Calculated properties

| Crystal | Symmetry | Functional | Bulk modulus [GPa] | measured |
|---|---|---|---|---|
| In2 Pt15 Sn2 Th1 | P2/m | DFT-r2SCAN | 211 | - |
| Al1 As1 | Pbam | r2SCAN+rVV10 | 71 | Al1 As1 (zincblende, F-43m): bulk modulus = 77 GPa |
| B1 Ca1 N1 Ni1 | P4/nmm | DFT-r2SCAN | 139 | - |
| Cu1 Li1 S1 | F-43m | r2SCAN+D4 | 75 | - |
| Be4 O7 Te1 | P6<sub>3</sub>mc | DFT-r2SCAN | 201 | - |
| Nb2MoO8 | Cmm2 | r2SCAN+rVV10 | 170 | - |
| O7 Pt2 Y2 | Fd-3m | DFT-r2SCAN | 212 | - |
| Al3 Be17 Co4 | P-43m | DFT-r2SCAN | 159 | - |
| Hf1 O5 Y2 | C2/c | DFT-r2SCAN | 101 | - |
| As2 Pd1 Se5 Tl2 | C2/c | r2SCAN+rVV10 | 29 | - |
| B6 In7 Se6 | R-3 | DFT-r2SCAN | 9 | - |
| K8 Li1 Te1 | P3m1 | DFT-r2SCAN | 5 | - |
| Nb2CuZn3Ga2 | Fmmm | DFT-r2SCAN | 145 | - |
| GeP | Fm-3m | DFT-r2SCAN | 99 | - |
| Ba1 Pb1 Sr2 Te4 | Cmmm | DFT-r2SCAN | 35 | - |
| Ge3 Ta5 | I4/mcm | DFT-r2SCAN | 215 | - |
| Al1 Cu2 Ga1 Se4 | I-42m | DFT-r2SCAN | 72 | - |
| MoTe2 | Pmn21 | r2SCAN+rVV10 | 40 | MoTe2 (P63/mmc): bulk modulus = 39.4 GPa (by x-ray diffraction under pressure, on a powder) |
| Th2CBr2 | R-3m | r2SCAN+rVV10 | 42 | - |
| Cd1 S2 Sb2 Se2 | Pnma | r2SCAN+D4 | 30 | - |
| La2 O7 Sc3 | C2/m | DFT-r2SCAN | 169 | - |
| O27 Pt8 Y8 | P-4m2 | DFT-r2SCAN | 201 | - |
| Os1 Pr3 | Pnma | DFT-r2SCAN | 49 | - |
| RhO2 | I4/m | r2SCAN+rVV10 | 139 | - |
| Fe3GaTe2 | P63/mmc | DFT-r2SCAN | 33 | - |
| Ir2Si3 | P63/mmc | DFT-r2SCAN | 210 | - |
| La1 N8 Sr3 Ti4 | Pmm2 | DFT-r2SCAN | 137 | - |
| Co1 Fe3 Si4 | P3 | DFT-PBEsol | 237 | - |
| Sr4Bi3Br | Pm-3m | r2SCAN+rVV10 | 31 | - |
| 2H delafossite CuGaO<sub>2</sub> | - | r2SCAN+U | 172 | CuGaO2 (delafossite, R-3m): bulk modulus = 202 GPa (powder) |
| Ca6 Ge1 S12 Sn2 Sr3 | P3m1 | r2SCAN+rVV10 | 52 | - |
| Be38 Hf1 Li4 Lu2 Pt9 | Imm2 | DFT-r2SCAN | 147 | - |